DFT results

When Ca$_{2}$MnFeO$_{5}$ (Ima2) is calculated with r²SCAN+U, the density is 4.07 g/cm³ and the energy above competing phases is 8 meV/atom.
When ZnSn2Cl6 (C2) is calculated with HSE06, the computed band gap is 3.86 eV.
When CaBiAlO4 (I4mm) is calculated with HSE06, the computed least direct gap is 3.43 eV.
We ran r2SCAN on alpha-Ga2O3 (R-3c) and found that its density is 6.46 g/cm³, its energy above competing phases is 18 meV/atom and its cohesive energy is 4.91 eV/atom. In experiments on it, the density is 6.4762 g/cm³ (α (corundum type), 297 K, X-ray density). In experiments on Ga2O3 (C2/m), the cohesive energy is 4.94 eV per atom (heats of formation).
When BaRuO$_{2}$N (Cmcm) is calculated with a test of r²SCAN+rVV10's magnetic order (no splitting calculated), the mean altermagnetic splitting in HSE06 is 0.000 eV.
When Rb2La2Ti3O10 (I4/mmm) is calculated with r2SCAN, the energy of formation is -3.30 eV/atom.
When UB$_{2}$C (R-3m) is calculated with PBE, the density is 10.25 g/cm³, the energy above competing phases is 53 meV/atom, the cohesive energy is 7.04 eV/atom and the states at Fermi level is 0.63 per eV per atom.
We ran r2SCAN on Ti$_{4}$TaP$_{5}$ (R-3m) and found that its bulk modulus is 151 GPa.
When Li2CrSiO4 (P-42c) is calculated with r²SCAN+U, the largest atomic moment is 2.92 μB, the magnetisation is 0.00 T and the lead of parallel spins over the best other order is -343 meV per magnetic atom.
When RbBi2F7 (P-1) is calculated with PBE, the net moment is 0.00 μB/atom.
When MgCoMnF$_{6}$ (P4$_{2}$nm) is calculated with r²SCAN+U, the largest altermagnetic splitting is 0.18 eV, the mean altermagnetic splitting is 0.050 eV and the lead of the best altermagnetic order over the best other is 1.6 meV per magnetic atom.
When PbHg$_{4}$F$_{6}$ (P4/nmm) is calculated with r2SCAN, the energy of formation is -1.66 eV/atom.
We ran r²SCAN+rVV10 on LaAsO3 (Pnma) and found that its net moment is 0.00 μB/atom.
When cubic Pt$_{3}$Al is calculated with PBE, the bulk modulus is 225 GPa.
We ran r2SCAN on LuPtIn (Pnma) and found that its energy of formation is -1.06 eV/atom.
We ran r²SCAN+U on TlMoF4 (P4/mmm) and found that its largest atomic moment is 1.71 μB, its magnetisation is 0.00 T and its lead of parallel spins over the best other order is -63.2 meV per magnetic atom.
We ran r²SCAN+rVV10 on Ba2CdPb (Fm-3m) and found that its shear modulus is 18 GPa and its Young's modulus is 45 GPa.
When LiAuF$_{2}$ (P4$_{2}$/mcm) is calculated with r2SCAN, the net moment is 0.00 μB/atom.
We ran r2SCAN on NaFe$_{2}$O$_{4}$ (P2/m) and found that its density is 4.10 g/cm³, its energy above competing phases is 50 meV/atom and its cohesive energy is 4.71 eV/atom.
When LiNb2Te4 (P-3m1) is calculated with r²SCAN+D4, the volume is 25.0 Å³/atom.
We ran r²SCAN+rVV10 on RhTe (R-3m) and found that its volume is 21.8 Å³/atom. Measurements on RhTe (P63/mmc) find a volume of 19.51 Å³/atom (diffraction).
When TaOF$_{3}$ (I-4) is calculated with r²SCAN+rVV10, the density is 6.50 g/cm³, the energy above competing phases is 50 meV/atom and the cohesive energy is 6.16 eV/atom.
We ran r2SCAN on LaCrSiN (P4/nmm) and found that its energy of formation is -0.92 eV/atom.
When GdCuOSe (P4/nmm) is calculated with PBE, the volume is 17.0 Å³/atom.